First-principles data

Si4Ge3C [P3m1] by GFN1-xTB (tight binding) → volume 20.0 Å³ per atom
rhombohedral perovskite BiAlO3, Vac_O^0 center, 40 atoms/cell by PBEsol → theoretical widest gap near the Fermi level 1.217 eV, theoretical gap between filled and empty levels 0.832 eV
zinc-blende GaSb [F-43m], (110) surface, 13.2 Å film by PBE → electron affinity 4.08 eV; vs lab value: electron affinity 4.06 eV (single crystal, (110) face, photoelectric threshold minus gap)
dirubidium sulfide(010) [Pnma, no. 62], 7.6 Å thick layer by PBE+D3 → electron affinity 0.56 eV
L12 Fe3Ni [Pm-3m], (111) surface, 8.1 Å film by PBEsol → work function 5.11 eV
Hf4S4Te3Se [Cm, no. 8] by PBE+D3(BJ) → volume 25.6 Å³ per atom
Ta3Nb4VN8 [Cm, no. 8] by PBE → density of states within about 0.4 eV of the Fermi level 0.126 states/eV per atom
CoNiAs2(001) [Pnnm, no. 58], 5.4 Å thick layer by PBE → work function 4.86 eV
ZrSnO4 [Cmmm, no. 65] by LDA → lattice constant a 6.752 Å, lattice constant b 6.817 Å, lattice constant c 3.198 Å
CdTeMoO6 [P-42_1m, no. 113], 2D sheet, number of layers: 1 by PBE+D3(BJ) → cleavage energy 0.52 J/m²
WMoC [R3m] by PET-OMat-S (machine-learned potential) → bulk modulus 282 GPa
In2AlGaO6 [R3, no. 146] by RPBE (remark: doubtful: it includes the strain energy of another functional's geometry) → formation energy -1.72 eV per atom
reidite (zirconium(IV) silicate), (101)-oriented surface, 12.9 Å thick layer by HSE06@PBE → theoretical smallest direct gap 5.755 eV
Y2ScGaN4(010) [Cm, no. 8], 8.1 Å thick layer by r²SCAN → ionization energy 3.44 eV
CsCl-type CoFe by PBEsol → magnetic moment 2.24 μB per atom; vs lab value: saturation moment per atom 2.42 μB (ordered alloy)
sphalerite zinc monoselenide(110), 6.1 Å thick layer by PBE → electron affinity 3.79 eV; vs lab value: electron affinity 4.12 eV ((110) face, photoemission ionisation energy minus band gap)
SrGa2Al2 [Imm2, no. 44] by PBEsol → volume 21.3 Å³ per atom
Ti6CN5 [P2/m, no. 10] by GFN1-xTB (tight binding) → bulk modulus 241 GPa
SnGeSi4N8 [R3m, no. 160], Vac_N^0 center (next to 3 Si and 1 Sn), 28 atoms per supercell, pure elements as reference by PBEsol (remark: doubtful: it includes the strain energy of another functional's geometry) → formation energy 3.25 eV
Al2Cu, thin (101)-oriented layer, roughly 10 Å in thickness, outermost Cu sites occupied by Ir by PBE → mean distance to the nearest neighbour 2.487 Å, height between the outermost atoms 8.579 Å, distance from a replaced site to the nearest atom of the rest of the film 2.479 Å
α-ThSi2-type strontium disilicide(110), 7.8 Å thick layer by PBEsol → work function 3.35 eV
CdMnCl4 [C2/m], sheet, 1 layer by LDA+U → theoretical band gap 2.99 eV
Pb2SSe [R-3m], neutral Se vacancy, 28-atom cell, from the pure elements by LDA (remark: doubtful: it includes the strain energy of another functional's geometry) → formation energy 2.54 eV
HfZrS3Se [P3m1, no. 156], P_S center (site 1 of 3), substituted fraction x = 1/12 by PBE (remark: doubtful) → net spin moment of the cell 0.000 μB, largest spin moment on one atom 0.000 μB
ordered W0.6Mo0.4 [I4/mmm, no. 139], H_i^0 center, 25-site supercell, μ_W at the W-rich limit by r²SCAN → formation energy 0.68 eV
HfO2 [Pca21], (100) surface, 5.3 Å film by PBE → mean distance to the nearest neighbour 2.000 Å, distance between the film's outermost nuclei 4.547 Å, shortest distance between two atoms 1.984 Å
α-titanium(III) bromide by optB88-vdW → density of states within about 0.2 eV of the Fermi level 0.735 states/eV per atom, spin polarisation near the Fermi level 99.99 %, largest spin moment on one atom 0.970 μB
Heusler Ni2MnSn [Fm-3m], (110) surface, 4.3 Å film by PBE → work function 4.34 eV
InSb2Se4Br [C2/m] by PBE+D3(BJ) → lattice constant a 20.67 Å, lattice constant b 4.011 Å, lattice constant c 11.84 Å, density 5.803 g/cm³, mean distance to the nearest neighbour 2.688 Å, β of the conventional cell 118.5 °; vs lab value: a = 20.772, b = 4.002, c = 11.939 Å (293 K, X-ray diffraction, on the paper's own axes)
zirconium disulphide [P6_3mc, no. 186], 2D sheet, 2-layer by PBE+D3(BJ) → mean distance to the nearest neighbour 2.560 Å, height between the outermost atoms 8.739 Å, mean spacing of the layers 5.820 Å
CaAgAs(11-20) [P6_3/mmc, no. 194], 6.6 Å thick layer by r²SCAN → mean distance to the nearest neighbour 2.702 Å, distance between the film's outermost nuclei 4.922 Å, shortest distance between two atoms 2.534 Å
Ga4Al3Sb7 [Cm, no. 8] by PBEsol → theoretical widest gap near the Fermi level 0.550 eV, theoretical gap between filled and empty levels 0.550 eV